{"compound": "NbRh3", "space_group": "Pm-3m", "method": "DFT-PBE", "formation energy [eV atom⁻¹]": -0.5}
{"compound": "BaCuO₅Yb₂", "space_group": "Pnma", "method": "hybrid DFT (HSE06)", "cell parameter a [Å]": 12.036, "b [Å]": 5.601, "cell length c [Å]": 7.087, "observed": "a = 12.065, b = 5.615, c = 7.057 Å (diffraction, on the paper's own axes)"}
{"compound": "Bi₂ZnB₂O₇ (bismuth zinc oxyborate)", "space_group": "Pba2", "method": "BLYP", "remark": "of the electrons alone, at long wavelengths", "optical index n": 2.12, "Δn": 0.0872}
{"compound": "alabandite (manganese(II) sulfide)", "method": "revPBE+D3", "remark": "D3 may have made this false; in its own antiferromagnetic order", "magnetic moment [μ_B/atom]": 0.0}
{"compound": "Fe₂As (diiron arsenide)", "space_group": "P4/nmm", "method": "rev-vdW-DF2", "cell parameter a [Å]": 3.597, "cell length c [Å]": 5.816, "observed": "a = 3.634, c = 5.985 Å (Cu2Sb type)"}
{"compound": "layered perovskite Sr2RuO4", "space_group": "I4/mmm", "method": "vdW-DF3-opt2", "site-resolved spin magnetic moment of Ru [Bohr magnetons]": 0.46}
{"compound": "hcp Tb", "space_group": "P63/mmc", "method": "PBE+D3", "effective isotropic shear modulus μ [GPa]": 24.8, "Young's modulus (isotropic average) [GPa]": 61.9, "Poisson coefficient ν in the isotropic approximation": 0.248, "elastic stiffness coefficient c11 [GPa]": 72.9, "elastic stiffness coefficient c12 [GPa]": 21.7, "elastic stiffness coefficient c13 [GPa]": 23.5, "observed": "shear modulus = 22.85 GPa (α, hcp), Young's modulus = 57.47 GPa, Poisson's ratio = 0.264, C11 = 68.55 GPa (295 K, measured values compiled by Hearmon), C12 = 24.32 GPa (single crystal, 295 K, ultrasonic pulse superposition), C13 = 21.79 GPa (α, close-packed hexagonal, single crystal, 300 K)"}
{"compound": "Li₂SO₄·H₂O", "space_group": "P2₁", "method": "revPBE+D3", "low-frequency dielectric constant": 5, "observed": "static permittivity = 5.6 (298 K, epsilon11 component)"}
{"compound": "HgCl₂ (mercury(II) chloride)", "space_group": "Pnma", "method": "B3LYP", "remark": "it relaxed far from the starting structure", "theoretical minimum direct band gap [eV]": 4.73, "observed": "band gap = 4.4 eV"}
{"compound": "scheelite-type BaWO4", "space_group": "I41/a", "method": "DFT-PBE", "cell parameter a [Å]": 5.689, "cell length c [Å]": 12.867, "observed": "a = 5.65, c = 12.725 Å (tetragonal)"}
{"compound": "C14 Fe₂Sc", "space_group": "P6₃/mmc", "method": "r2SCAN0", "site-resolved spin magnetic moment of Sc [Bohr magnetons]": 0.89, "site-resolved spin magnetic moment of Fe [Bohr magnetons]": 3.15}
{"compound": "rock-salt magnesium sulfide", "space_group": "Fm3̄m", "system": "structure relaxed at the r²SCAN level", "method": "r2SCAN with independent particles and r2SCAN's gap", "electronic contribution to the dielectric constant": 5.15, "observed": "electronic permittivity = 5.11 (rock-salt)"}
{"compound": "AlI₃ (aluminium iodide)", "space_group": "P2₁/c", "method": "r2SCANh", "cell volume per atom [Å3/atom]": 45, "observed": "volume = 41.17 Å³/atom (diffraction)"}
{"compound": "CeCoIn5", "space_group": "P4/mmm", "method": "r2SCAN+D3", "elastic stiffness coefficient c33 [GPa]": 135, "elastic stiffness coefficient c44 [GPa]": 41.2, "elastic stiffness coefficient c66 [GPa]": 46.8}
{"compound": "AsClHg₃S₄", "space_group": "P6₃mc", "method": "MS2", "theoretical band gap [eV]": 1.8, "observed": "optical gap = 2.41 eV (taken as an indirect gap, at room temperature, from a Tauc plot of absorption, on a single crystal)"}
{"compound": "θ-copper dialuminide", "method": "r2SCAN+D3", "cell volume per atom [Å3/atom]": 14, "observed": "volume = 14.96 Å³/atom (diffraction)"}
{"compound": "Co2TiSi", "space_group": "Fm-3m", "method": "r2SCAN0", "magnetic moment [μ_B/atom]": 0.5, "observed": "saturation moment per atom = 0.49 μB (L2_1)"}
{"compound": "UB₄ (uranium tetraboride)", "space_group": "P4/mbm", "method": "DFT-PBE", "cell parameter a [Å]": 7.034, "cell length c [Å]": 3.956, "observed": "a = 7.08, c = 3.978 Å (ThB4 type, X-ray diffraction)"}
{"compound": "cubic aluminum phosphide", "system": "structure relaxed at the r²SCAN level", "method": "G₀W₀@HSE06", "theoretical minimum direct band gap [eV]": 4.61, "observed": "smallest direct gap = 3.62 eV (zincblende, 298 K)"}
{"compound": "VOCl (vanadium(III) oxychloride)", "space_group": "Pmmn", "method": "rev-vdW-DF2", "cell parameter a [Å]": 3.267, "b [Å]": 3.746, "cell length c [Å]": 7.909, "observed": "a = 3.77, b = 3.297, c = 7.907 Å (orthorhombic Pmmn, paramagnetic, 150 K, neutron powder diffraction, on the paper's own axes)"}
{"compound": "full-Heusler GaNbNi₂", "method": "DFT-PBEsol", "cell volume per atom [Å3/atom]": 13}
{"compound": "alpha-copper indium diselenide", "method": "BEEF-vdW", "compression modulus [GPa]": 48, "observed": "bulk modulus = 48 GPa (chalcopyrite)"}
{"compound": "KB₃O₅ (potassium triborate)", "space_group": "P2₁/c", "method": "DFT (r2SCAN)", "atomization energy per atom [eV atom⁻¹]": 6.32}
{"compound": "Ba₅O₁₅Ta₄", "space_group": "P3̄m1", "system": "structure relaxed at the r²SCAN level", "method": "DD-r2SCANH with spin-orbit coupling", "theoretical minimum direct band gap [eV]": 5.32}
{"compound": "LuPd3", "space_group": "Pm-3m", "method": "DFT (r2SCAN)", "cell parameter a [Å]": 4.049, "observed": "a = 4.029 Å (diffraction)"}
{"compound": "CrCl₂ (chromium(II) chloride)", "space_group": "Pnnm", "method": "PET-OMat (a learned potential that was trained on PBE), at its own relaxed structure and not DFT's", "cell volume per atom [Å3/atom]": 25, "observed": "volume = 23.00 Å³/atom (diffraction)"}
{"compound": "wurtz-stannite Cu₂MgS₄Si", "method": "vdW-DF3-opt2", "formation energy [eV atom⁻¹]": -0.8}
{"compound": "B₁₀Ba₂O₁₇", "space_group": "P1̄", "system": "structure relaxed at the r²SCAN level", "method": "G₀W₀@PBE", "theoretical band gap [eV]": 8.8}
{"compound": "1T-HfTe2", "space_group": "P-3m1", "method": "OFR2", "cell parameter a [Å]": 3.947, "cell length c [Å]": 6.769, "observed": "a = 3.95, c = 6.66 Å (hexagonal)"}
{"compound": "A15 vanadium-gallium", "method": "MS2", "remark": "in its own antiferromagnetic order", "magnetic moment [μ_B/atom]": 0.0}
{"compound": "rock-salt potassium fluoride", "method": "r2SCANh", "effective isotropic shear modulus μ [GPa]": 18.4, "Young's modulus (isotropic average) [GPa]": 47.1, "Poisson coefficient ν in the isotropic approximation": 0.281, "elastic stiffness coefficient c11 [GPa]": 78.3, "elastic stiffness coefficient c12 [GPa]": 14.6, "elastic stiffness coefficient c13 [GPa]": 14.6, "observed": "shear modulus = 17 GPa (rocksalt), Young's modulus = 41 GPa, Poisson's ratio = 0.274 (298 K), C11 = 64.9 GPa (single crystal, 300 K), C12 = 14.9 GPa (rock salt, single crystal)"}
{"compound": "TiBe12", "space_group": "I4/mmm", "method": "optB88-vdW", "effective isotropic shear modulus μ [GPa]": 132, "Young's modulus (isotropic average) [GPa]": 295, "Poisson coefficient ν in the isotropic approximation": 0.113, "elastic stiffness coefficient c11 [GPa]": 349, "elastic stiffness coefficient c12 [GPa]": 2.9, "elastic stiffness coefficient c13 [GPa]": 35.6, "observed": "shear modulus = 128 GPa (D2b), Young's modulus = 282 GPa (D2b), Poisson's ratio = 0.099 (D2b)"}